Calculated properties

Q: What does optB88-vdW give for CaMgO₂ (calcium magnesium oxide) in P4/nmm?
A: The atomic volume is 12.8 Å3/atom.

Q: What does LDA give for GaZnHf₂ in Fm-3m?
A: The atomic volume is 17.0 Å3/atom.

Q: What does HSE06 give for Zn₂BeTe₃ in P3m1 (1 GPa)?
A: The atomic volume is 26.3 Å3/atom.

Task: estimate the HSE06 result for HfZr2C3 in P3m1 (-0.8% biaxial strain in the (0001) plane).
Answer: atomic volume 16.0 Å3/atom

Q: What does PET-OMAD-S (machine-learned potential) give for TaZr₅C₂N₄ in P-6m2?
A: The atomic volume is 11.8 Å3/atom.

Q: What does r2SCAN+SOC give for PbSrP in P4/nmm (3 GPa)?
A: The atomic volume is 28.3 Å3/atom.

Task: estimate the PET-MAD-S 1.6 (machine-learned potential) result for Cu₄Ti₃Zr in P4mm.
Answer: atomic volume 15.0 Å3/atom

Q: What does PBEsol give for Au₄Ta in I4/m?
A: The atomic volume is 16.9 Å3/atom.

Q: What does PBEsol give for Heusler Ni₂MnSb?
A: The atomic volume is 13.3 Å3/atom.
When it is measured, the volume is 13.50 Å³/atom (diffraction).

Q: What does HSE06 give for AlAgLaSi₂ in I4mm?
A: The atomic volume is 20.0 Å3/atom.

Task: estimate the LDA result for HgCdS₂ in P3m1 (+1.2% isotropic strain within the (0001) plane).
Answer: atomic volume 24.5 Å3/atom

Task: estimate the HSE06+D3 result for Br₃F in Cmc2₁.
Answer: atomic volume 31.4 Å3/atom